Simulation summary

1. BiSnAg (P4̄3m): SevenNet-0 (machine-learned potential) formation energy 0.0 eV atom⁻¹
2. Y2H2BrI3 (P-3m1), P-3m1 order with 20% unlike pairs: r2SCAN+D3(BJ) hole effective mass (harmonic mean over directions) 1.592 mₑ, energy difference ΔE with respect to the P3m1 arrangement having 20% dissimilar-atom pairs 0.059 meV atom⁻¹
3. Bi₄CuPd₃Sr₂ (P4̄m2), uniaxial ε_[100] = -2.4%, ε⊥ = 0: TM density of electronic states g(E) within roughly 0.2 eV on either side of the Fermi level 0.451 states/eV per atom
4. Al₃Ru₂Mn (P4/mmm), fixed MnFe₂Al₃ cell: HSE06 (remark: doubtful: a control may not isolate what it is meant to, or may not be quite as described) magnetic moment per atom 0.6 μB per atom
5. Co₆TaHfSc₄ (I4/mmm): HSE06 formation energy -0.5 eV atom⁻¹
6. FeCaSrRaO₆ (F4̄3m): HSE06 magnetic moment per atom 0.4 μB per atom
7. Cr₂WNb (Fm3̄m): revTPSS cell volume per atom 14 Å^3/atom
8. In₄NPAs₂ (P3m1): r²SCAN theoretical energy gap 0.0 eV
9. ordered AuIn₀.₅Ga₀.₅Te₂ (I4̄2m): GGA-PBEsol cell volume per atom 31 Å^3/atom
10. Ni₃Co₃GeSi₅ (Pmm2), (001) in-plane biaxial strain of -1.5%: LDA density of electronic states g(E) within roughly 0.4 eV on either side of the Fermi level 0.447 states/eV per atom, degree of spin polarisation around EF -13.22 %, maximum atom-resolved spin moment 0.408 μB
11. MnBAsO (Pmc2₁), P = 6 GPa: HSE06 maximum atom-resolved spin moment 3.980 μB
12. InCuPd₂ (P4/mmm): RPA@r2SCAN formation energy -0.5 eV atom⁻¹
13. NiCuIr₄W₂ (P4/nmm): MACE-MPA-0 (machine-learned potential) single-crystal elastic constant C44 163.3 GPa, Poisson's ratio from the Hill-averaged bulk and shear moduli 0.308, longitudinal sound velocity vl (polycrystalline) 5.215 km s⁻¹, isotropic aggregate VS 2.747 km s⁻¹, Debye temperature derived from elastic moduli 378.8 K
14. Cu₂Ta₃ (I4/mmm): EAM (force field) bulk modulus B0 127 GPa
15. Rh₃IrMo₈Nb₄ (Cm), (001) in-plane biaxial strain of +3%: SevenNet-0 (machine-learned potential) strain energy 33.46 meV atom⁻¹, average in-plane stress (tensile positive) 10.76 GPa
16. CrFe2Ni9 (P4/mmm): MGGAC magnetic moment per atom 1.2 μB per atom
17. LaSbS (P4/nmm): GGA-PBEsol (remark: doubtful) n at 589 nm 2.406, imaginary part of the refractive index at 589 nm 1.737
18. WRu2Pt (Amm2), -3% biaxial strain in the (001) plane: mBEEF density of electronic states g(E) within roughly 0.2 eV on either side of the Fermi level 0.614 states/eV per atom, strain energy 46.31 meV atom⁻¹, average in-plane stress (tensile positive) -18.21 GPa
19. Zr₃Hf₂N₄ (P3̄m1): WC (remark: doubtful) density of electronic states g(E) within roughly 0.2 eV on either side of the Fermi level 0.446 states/eV per atom
20. ordered Sn₀.₅Si₂.₅N₄ (Pm), strained +2.25% in shear between [010] and [001]: HSE06 nearest-neighbor distance averaged over all atoms 1.745 Å, minimum distance from Sn to its nearest neighbors 1.925 Å, distance from tin to the furthest atom in its first coordination sphere 1.994 Å
21. V5CoPb2 (P-4m2): GGA-PBEsol (remark: doubtful: the average over energy may be far from the value at the Fermi level itself, and can even change the other way) density of electronic states g(E) within roughly 0.2 eV on either side of the Fermi level 0.932 states/eV per atom
22. Fe₂RuCrP₄ (Pm): r²SCAN formation energy -0.5 eV atom⁻¹
23. TaFeLaBaO₆ (I4̄), uniaxial ε_[100] = -2.4%, ε⊥ = 0: GGA-PBEsol nearest-neighbor distance averaged over all atoms 2.106 Å, minimum distance from O to its nearest neighbors 1.981 Å, distance from oxygen to the furthest atom in its first coordination sphere 2.082 Å
24. SnCoNi₂ (F4̄3m): SevenNet-0 (machine-learned potential) formation energy -0.1 eV atom⁻¹
25. Nb3Se4 (P63/m): r2SCAN+SOC cell volume per atom 22 Å^3/atom [experiment: volume = 21.48 Å³/atom (diffraction)]
26. Hf2PtNiSi4 (Pm), +1.5% biaxial strain in the (001) plane, other dimensions held: GGA-PBEsol density of electronic states g(E) within roughly 0.2 eV on either side of the Fermi level 0.307 states/eV per atom, strain energy 7.817 meV atom⁻¹, average in-plane stress (tensile positive) 5.460 GPa
27. AuRhV (I4mm), fixed NbRhAu cell: revTPSS density of electronic states g(E) within roughly 0.2 eV on either side of the Fermi level 0.718 states/eV per atom, avg. Fermi velocity vF 2.700 10⁵ m/s, degree of spin polarisation around EF 25.19 %, maximum atom-resolved spin moment 0.618 μB
28. V₃CaO₈ (C2/m): MS0 magnetic moment per atom 0.1 μB per atom
29. Rb2LiMnH6 (P-3m1): HSE06 theoretical energy gap 2.9 eV
30. Sr3Ta2TiO9 (P-3m1), -2.4% uniaxial strain along [11-20]: HSE06 density of electronic states g(E) within roughly 0.4 eV on either side of the Fermi level 0.193 states/eV per atom, strain energy 5.397 meV atom⁻¹, σ_uniaxial (tensile > 0) -5.769 GPa
31. 8H-carborundum, (112̄0) in-plane biaxial strain of -2.4%: WC hole effective mass (harmonic mean over directions) 0.584 mₑ [experiment: unstrained SiC (α, hexagonal, P63mc): hole mass = 1 m_e]
32. Ca4Bi2O (I4/mmm), +0.5% uniaxial strain along [100]: GGA-PBEsol cell volume per atom 26 Å^3/atom